Computed values

| crystal | symmetry | functional | result | measured |
|---|---|---|---|---|
| MoAs2O7 | P21/c | r2SCAN+U+rVV10 | bulk modulus 30 GPa | - |
| trigonal rubidium sodium cerium fluoride (RbNaCeF6) | P-31c | r2SCAN shifted to the HSE06 gap | refractive index extrapolated to infinite wavelength 1.42; electronic contribution to the dielectric constant 2.02; refractive index n (λ = 589 nm) 1.43; optical anisotropy Δn in the long-wavelength limit 0.025; Δn at 589 nm 0.026; νd 48 | - |
| orthorhombic TiCsON | Pca2_1 | r2SCAN | effective mass of holes in the a direction 1.7 mₑ; c-axis hole mass mh,c 16 mₑ | - |
| hexagonal PuGa2 intermetallic | P6/mmm | r2SCAN | ε2^inter(0.5 eV) 33; ε2^inter(0.75 eV) 22; ε2^inter(1 eV) 17; ε2^inter(1.25 eV) 20; ε2^inter(1.5 eV) 24; ε2^inter(2 eV) 20 | - |
| tetragonal barium iron rhenium oxide (Ba2FeReO6) | I4/mmm | r2SCAN+U | small-sphere absorption in water over the 400–700 nm range 2.8 μm²/μm³; small-sphere absorption in water over the 700–1350 nm range 7.0 μm²/μm³ | - |
| Sc5Ni4Cu | P4/mmm | r2SCAN | unscreened free-carrier plasma energy ħω_p 5.72 eV; smallest eigenvalue of the unscreened plasma frequency tensor 4.78 eV; lowest plasmon energy ħω_pl 13.35 eV; −ε1/ε2 at 633 nm 0.18; fraction of incident sunlight absorbed by an opaque specimen 40 %; luminous transmittance of a 10 nm thick film 51 % | - |
| monoclinic potassium lead bromide (K2Pb3Br8) | C2/m | r2SCAN+rVV10 shifted to the HSE06 gap | direct optical absorption onset E_onset at 1 μm⁻¹ 4.16 eV; calculated absorption onset relative to the band gap 0.32 eV; direct optical absorption onset E_onset at 10 μm⁻¹ 4.70 eV; optical absorption coefficient for vertical transitions at a wavelength of 589 nm 0.00 per μm; ideal solar conversion efficiency of a 0.5 micron thick PV cell without phonon-assisted absorption 0.0 % | - |
| orthorhombic barium rhodium antimonide (Ba5RhSb2) | Pbam | r2SCAN+rVV10 | total magnetic moment per atom 0.00 Bohr magnetons per atom | - |
| Sc2Zn17 | R-3m | r2SCAN | plasma frequency 4.20 eV; Fermi-surface rms average of vF 6.69 ×10⁵ m/s; ρ0 × λ 19.5 ×10⁻¹⁶ Ω m²; plasma frequency along the direction where it is lowest 4.16 eV; max. plasma freq. 4.27 eV; product of bulk resistivity and mean free path (ρ0λ) along the optimal axis 19.4 ×10⁻¹⁶ Ω m² | - |
| MoSi2-type PdZr2 | - | r2SCAN | worst-axis resistivity scaling figure of merit ρ0 × λ 13.9 ×10⁻¹⁶ Ω m² | - |
| Nb8Rh | I4/mmm | r2SCAN | shortest Nb–Rh bond length 2.80 angstrom; minimum Nb–Nb interatomic distance 2.81 angstrom | - |
| monoclinic strontium copper chromium telluride (SrCuCrTe3) | P2_1/m | r2SCAN+rVV10 | valence-band separation Ev1 − Ev2 within the VBM spin channel 0.01 eV | - |
| cubic CaLaPt4 intermetallic | F-43m | r2SCAN | ε2^inter(0.5 eV) 32; ε2^inter(0.75 eV) 34; ε2^inter(1 eV) 51; ε2^inter(1.25 eV) 26; ε2^inter(1.5 eV) 32; ε2^inter(2 eV) 23 | - |
| cubic magnesium titanium oxide (MgTi4O8) | F-43m | r2SCAN+U | ΔE_hull 80 meV/atom; mass per unit volume 3.74 g cm⁻³ | - |
| rhombohedral strontium iridium arsenide (SrIrAs2) | R-3m | r2SCAN | wavelength of the reflectance dip 480 nm; reflectance at the dip 33 % | - |
| hexagonal SrCa4InAl5 intermetallic | P-6m2 | r2SCAN | wavelength of the reflectance dip 670 nm; reflectance at the dip 53 % | - |
| trigonal strontium rhodium palladium arsenide (Sr3Rh2Pd2As4) | P-3m1 | r2SCAN | unscreened free-carrier plasma energy ħω_p 4.39 eV; smallest eigenvalue of the unscreened plasma frequency tensor 0.33 eV; lowest plasmon energy ħω_pl 14.05 eV; fraction of incident sunlight absorbed by an opaque specimen 49 %; luminous transmittance of a 10 nm thick film 43 %; hyperbolic bandwidth 0.37 eV | - |
| BaSrAuGa | Amm2 | r2SCAN | magnitude of e²qQ/h at the Sr site 26.3 MHz; highest nuclear quadrupole resonance frequency of strontium 4.31 MHz; electric field gradient Vzz at Ga -4.78 ×10²¹ V/m²; EFG asymmetry (Ga) 0.65; magnitude of e²qQ/h at the Ga site 19.8 MHz; highest nuclear quadrupole resonance frequency of gallium 10.6 MHz | - |
| MnPdAu2 | P4/mmm | r2SCAN | per-atom electron population of the occupied Mn(3d) states 5.4; mean energy of the filled manganese 3d states measured from the Fermi level -3.66 eV; per-atom electron population of the occupied Pd(4d) states 9.5; mean energy of the filled palladium 4d states measured from the Fermi level -2.95 eV; per-atom electron population of the occupied Au(5d) states 9.7; mean energy of the filled gold 5d states measured from the Fermi level -4.95 eV | - |
| tetragonal Fe2Ir6Zn intermetallic | P4_2/mnm | r2SCAN | per-atom electron population of the occupied Fe(3d) states 6.5; mean energy of the filled iron 3d states measured from the Fermi level -3.43 eV; per-atom electron population of the occupied Ir(5d) states 8.0; mean energy of the filled iridium 5d states measured from the Fermi level -3.56 eV; per-atom electron population of the occupied Zn(3d) states 10; mean energy of the filled zinc 3d states measured from the Fermi level -7.25 eV | - |
| monoclinic CrPSe3 | P2_1/m | r2SCAN+rVV10 | elastic constant C44 -0.2 GPa; elastic constant C55 8.5 GPa; elastic constant C66 27.6 GPa; elastic constant C15 -1.4 GPa; elastic constant C25 0.0 GPa; elastic constant C35 0.1 GPa | - |
| Na4Sn2Si3O12 | R-3c | r2SCAN shifted to the HSE06 gap | ordinary index no at 589 nm (E ⊥ c) 1.64; refractive index n in the crystallographic c direction at λ = 589 nm 1.63 | - |
| rhombohedral calcium neptunium phosphide (CaNpP2) | R-3m | r2SCAN | shortest Np–P bond length 2.81 angstrom; shortest Ca–P bond length 2.97 angstrom | - |
| triclinic barium hafnium nitride (Ba4HfN4) | P-1 | r2SCAN | calculated direct band gap with SOC 1.28 eV | - |
| orthorhombic strontium copper oxide (Sr2Cu3O5) | Immm | r2SCAN | electron effective mass me* along the b direction 1.5 mₑ; a-axis electron effective mass 5.3 mₑ | - |
| Y2FeAu | P4/mmm | r2SCAN | mass per unit volume 8.10 g cm⁻³ | - |
| rhombohedral Ta2Co3Zn2 intermetallic | R-3m | r2SCAN | worst-axis resistivity scaling figure of merit ρ0 × λ 33.3 ×10⁻¹⁶ Ω m² | - |
| trigonal CrSeBr | P3m1 | r2SCAN+rVV10 | hole effective density of states (Nv) at room temperature 9.1e+19 cm⁻³; valence-band separation Ev1 − Ev2 within the VBM spin channel 0.45 eV; energy separation between the spin-up and spin-down valence-band maxima 0.41 eV | - |
| monoclinic scandium niobium carbide (Sc2NbC2) | C2/c | r2SCAN | per-atom electron population of the occupied Sc(3d) states 1.7; mean energy of the filled scandium 3d states measured from the Fermi level -2.19 eV; per-atom electron population of the occupied Nb(4d) states 4.0; per-atom electron population of the occupied C(2p) states 3.4; mean energy of the filled carbon 2p states measured from the Fermi level -3.02 eV | - |
| monoclinic NbCeO4 | - | r2SCAN+U shifted to the HSE06 gap | refractive index extrapolated to infinite wavelength 2.07; electronic contribution to the dielectric constant 4.29; refractive index n (λ = 589 nm) 2.12; optical anisotropy Δn in the long-wavelength limit 0.077; Δn at 589 nm 0.082; νd 29 | electronic permittivity 4.38 (polycrystal, oscillator fit to infrared reflectivity) |
| orthorhombic calcium titanium sulfide (CaTiS3) | Pnma | r2SCAN | formation energy -1.82 eV per atom | - |
| orthorhombic rubidium tin hydride (RbSnH3) | Pnma | HSE06 | calculated minimum direct band gap 3.14 eV; calculated band gap in the presence of spin-orbit coupling 3.13 eV; calculated direct band gap with SOC 3.13 eV | - |